Task: estimate the PBEsol result for ScIn3N4 (Pm-3m) (-1.5% biaxial strain in the (001) plane).
Answer: ρ_calc 7.662 g/cm³, average nearest-neighbor distance ⟨dNN⟩ 2.272 Å, smallest first-neighbour distance of nitrogen 2.272 Å, largest N–ligand distance in the first coordination shell 2.338 Å and out-of-plane strain normal to (001) 1.349 %

Q: What does PBEsol give for Pb2SSe (Fd-3m)?
A: The hole effective mass mh* harmonically averaged over directions is 0.130 m_0.

In experiments on unstrained Sb2SeTe2 (rhombohedral tetradymite, R-3m), a = 4.178, c = 29.896 Å (300 K, hexagonal setting, powder XRD).
Q: What does PBE+D3(BJ) give for tetradymite-type Sb2SeTe2 (+1.5% biaxial strain in the (0001) plane)?
A: The a is 4.251 Å, the lattice parameter c is 28.83 Å, the ρ_calc is 6.380 g/cm³, the average nearest-neighbor distance ⟨dNN⟩ is 3.001 Å, the smallest first-neighbour distance of antimony is 2.999 Å and the largest Sb–ligand distance in the first coordination shell is 3.007 Å.

Q: What does LAK give for cubic potassium metaniobate (+1% biaxial strain in the (001) plane)?
A: The energy relative to the unstrained structure is 3.066 meV atom⁻¹ and the average of the two in-plane principal stresses (tension taken as positive) is 4.253 GPa.

Q: What does PBEsol give for LiRh (P-6m2) (-3% biaxial strain in the (0001) plane)?
A: The volume is 12.4 A^3/atom.

Q: What does PET-MAD-S 1.6 (machine-learned potential) give for InN (indium mononitride)?
A: The wavenumber of the lowest-lying optical phonon at the Brillouin zone centre (negative if imaginary) is 87.63 1/cm.

In experiments on TaCo3 (Pm-3m) at ambient pressure, a = 3.647 Å (295 K). In experiments on TaCo3 (α, Cu3Au type, Pm-3m) at ambient pressure, the density is 12.25 g/cm³ (X-ray density, metastable phase, X-ray diffraction).
Task: estimate the PBEsol result for γ′-TaCo3 (at 1.5 GPa).
Answer: a 3.581 Å, ρ_calc 12.94 g/cm³, average nearest-neighbor distance ⟨dNN⟩ 2.532 Å, smallest first-neighbour distance of cobalt 2.532 Å, largest Co–ligand distance in the first coordination shell 2.532 Å and relative volume change -0.542 %

Task: estimate the HSE06 result for a two-dimensional (2D) nanosheet of WPCl (remark: doubtful).
Answer: E_vac − E_CBM 5.29 eV

Q: What does optB88-vdW give for a two-dimensional (2D) nanosheet of CoBr2 (cobaltous bromide) (+2.4% uniaxial strain along a shortest lattice vector, other dimensions held)?
A: The total magnetic moment per atom is 0.99 μB/atom.

Task: estimate the LDA result for Cu4GaTaO8 (I-4m2) (remark: doubtful: it includes the strain energy of another functional's geometry).
Answer: formation energy -1.44 eV per atom

Q: What does HSE06@PBE give for Zn2SnGeO6 (R3) (at 16 GPa)?
A: The theoretical lowest direct band-gap energy E_dir is 4.146 eV.

Q: What does PET-OMat-S (machine-learned potential) give for In2NTe (R-3m)?
A: The volume is 20.9 A^3/atom.

Q: What does SevenNet-l3i5 (machine-learned potential) give for SrGa2In2 (Imm2) (-0.8% biaxial strain in the (010) plane)?
A: The volume is 25.8 A^3/atom.

Q: What does r2SCAN give for ZrTi3Nb2N6 (P4/mmm) (+1.5% uniaxial strain along [100])?
A: The density of states N(E) averaged over approximately EF ± 0.4 eV is 0.436 states/eV per atom, the energy relative to the unstrained structure is 2.873 meV atom⁻¹ and the uniaxial stress (tension positive) is 5.899 GPa.

Q: What does GLLB-SC give for PbZrO3 (Amm2) (-3% biaxial strain in the (001) plane)?
A: The electron effective mass is 0.41 m_0.

Task: estimate the PBE result for Co9Zn7Sb2As6 (Fm-3m).
Answer: maximum atom-resolved spin moment 1.750 μ_B